formula; space group; system; measured; functional; remark; result
Al2 Mg1 Te4; R3̄m; -; -; r2SCAN+rVV10; -; formation energy from the elements -0.66 eV/atom
Bi1 Hg1 Tl3; R3m; -; -; r2SCAN+rVV10; -; "ρ 11.71 g/cm3; E_hull (compound itself excluded from the hull) 38 meV per atom; E_coh 2.07 eV/atom; electronic DOS g(EF) 0.39 per eV per atom"
Br4 Ca1 Pb1; P2₁/c; -; -; r2SCAN, averaged at 300 K; -; average effective mass of holes 0.84 m₀
Nb1 O4 Tl3; P321; -; -; r²SCAN; -; average volume per atom 22.5 A^3/atom
Be3 O4 Ra1; P6̄2c; -; -; HSE; -; computed minimum vertical gap between the valence and conduction bands 5.59 eV
Na1 Tl6; P6̄m2; -; -; r²SCAN; -; formation energy from the elements 0.01 eV/atom
Al1 Li3; I4/mmm; -; -; GGA-PBEsol; -; magnetic moment per atom 0.00 μ_B/atom
Lu1 Ni1 Sn4; Cmmm; -; -; r²SCAN; -; "ρ 8.67 g/cm3; E_hull (compound itself excluded from the hull) 68 meV per atom; E_coh 3.94 eV/atom; electronic DOS g(EF) 0.37 per eV per atom"
Mo1 Po2 Se2; P6̄m2; -; -; r2SCAN+rVV10; -; average volume per atom 26.8 A^3/atom
bromine(I) chloride; P4₁22; -; -; the Bethe-Salpeter equation (on r2SCAN's bands); -; "BSE-calculated electron–hole binding energy of the lowest-lying spin-singlet exciton 0.971 eV; ΔEST 507.1 meV"
NaAsS2; Cc; -; NaAsS2 (P21/c): band gap = 2.23 eV; HSE; -; computed minimum vertical gap between the valence and conduction bands 2.25 eV
Cu6 O12 Sr5 Th1; C2/m; -; -; r2SCAN+rVV10; -; formation energy from the elements -2.15 eV/atom
Nb2 Zr1; Fd3̄m; -; -; r²SCAN; the magnetic order is undecided; magnetic moment per atom 0.14 μ_B/atom
Lu2 Ru1 Zn1; P4/mmm; -; -; r²SCAN; -; "ρ 11.14 g/cm3; E_coh 4.54 eV/atom; electronic DOS g(EF) 0.63 per eV per atom"
PdBi2; Fm-3m; -; -; r2SCAN+rVV10; -; magnetic moment per atom 0.00 μ_B/atom
Ba1 Br5 Cl1 Sr2; Pm; -; -; HSE; -; formation energy from the elements -2.41 eV/atom
K2Sc2Se3S; Pm; -; -; HSE; -; computed band gap Eg 2.32 eV
zirconium silicon telluride; P4/nmm; -; -; r²SCAN; -; r2SCAN resistivity of a square wire of width 8 nm at 300 K 35.0 uOhm cm
tantalum(V) oxide; I4₁/amd; -; Ta2O5 (phase not stated): refractive index = 2.28 (at 400 nm); r2SCAN, of the electrons alone, at long wavelengths; -; "index of refraction 2.208; birefringence Δn 0.153"
CaRh2PtB2; Cmmm; -; -; r2SCAN, from the optical spectrum; -; free-carrier plasma frequency ωp 5.23 eV
N2 Sc1 Zr1; R3̄m; -; -; r²SCAN; -; magnetic moment per atom 0.00 μ_B/atom
CaMgZnN2; P3m1; -; -; r²SCAN; -; "electron effective mass for density of states calculations 0.19 m₀; m*e along the lightest axis 0.20 m₀; electron effective mass in the heaviest direction 0.20 m₀; energy separation to the next conduction band at the CBM 2.94 eV; density of states effective mass of holes mdh 1.65 m₀; mh* along the lightest direction 0.69 m₀"
Zn2Al2Te5; Imm2; temperature: 300, grain: 50; -; Boltzmann equation in PET-MAD (on a structure that the potential relaxed and DFT didn't); -; "κ-weighted median phonon MFP (MLIP, BTE, 300 K) 87.0 nm; mean LTC in 50 nm grains at 300 K from Boltzmann transport calculations using a machine-learned force field 2.6 W m⁻¹ K⁻¹"
B1 Se2 Ta2; P6₃/mmc; -; -; r2SCAN+D4; -; "ρ 9.41 g/cm3; E_hull (compound itself excluded from the hull) 296 meV per atom; electronic DOS g(EF) 0.36 per eV per atom"